First-principles data

compound; symmetry; case; measured; functional; remark; result
Cd3Zn2Se2Te3; Imm2; (100) surface, 4.3 Å film; -; PBEsol; -; E_surf 0.25 J m-2
rock-salt NbC; Fm-3m; Mn substituting for Nb, 1 in 16; -; PBEsol; doubtful; ΔE_sub 2.68 eV
Fr4OCl2; I4/mmm; -; -; BEEF-vdW; -; calculated HOMO-LUMO gap 0.065 eV
Ag3RbTe2; P-3m1; -; -; vdW-DF2; -; "calculated maximum bandgap in the neighbourhood of the Fermi energy 1.673 eV; calculated HOMO-LUMO gap 1.673 eV"
Cr3Si-type PtNb3; -; -; band gap = 0 eV (A15, a metal, no gap); HSE06; -; calculated VBM–CBM gap 0.00 eV
InNbO4; P2/c; -; -; HSE12s; -; "calculated maximum bandgap in the neighbourhood of the Fermi energy 5.152 eV; calculated HOMO-LUMO gap 5.152 eV"
MoTaSe4; -; Cl at the Se position (next to 3 Ta) in a sheet, 1 in 24; -; LDA; doubtful: it includes the strain energy of another functional's geometry; ΔE_sub -1.04 eV
FeHf3; Cmcm; -; -; vdW-DF2; -; electronic density of states near the Fermi level (within about 0.4 eV) 1.179 states/eV per atom
V4W5; I4/mmm; (110) surface, 13.0 Å film; -; PBEsol; -; E_surf 3.25 J m-2
orthorhombic MgGeN2; -; Pd at the Ge position, 1 in 8; MgGeN2 (Pna21): band gap = 4.28 eV (film, optical transmittance); DD-r2SCANH; doubtful; calculated maximum bandgap in the neighbourhood of the Fermi energy 1.972 eV
FrAt; Pm-3m; neutral Fr interstitial, 32-atom cell; -; r2SCAN; -; "calculated maximum bandgap in the neighbourhood of the Fermi energy 3.013 eV; calculated HOMO-LUMO gap 0.000 eV"
ZrSnSiGeO8; I-4m2; -; -; TASK; -; hole effective mass mh* harmonically averaged over directions 2.597 m_e
ordered MoS1.5Te0.5; P2/m; neutral interstitial H atom, 24-atom cell, from the pure elements; -; r2SCAN+D3(BJ)+SOC; -; ΔEf 1.33 eV
AlGaIn4N3As3; Cm; -; -; r2SCAN; -; E_f -0.17 eV per atom
GaIn2P3; Pmn21; neutral P interstitial, 24-atom cell, from the pure elements; -; optB88-vdW; doubtful: it includes the strain energy of another functional's geometry; ΔEf 3.03 eV
CaCdI4; C2/m; sheet, 2 layers; -; rVV10; -; calculated min. direct gap 2.239 eV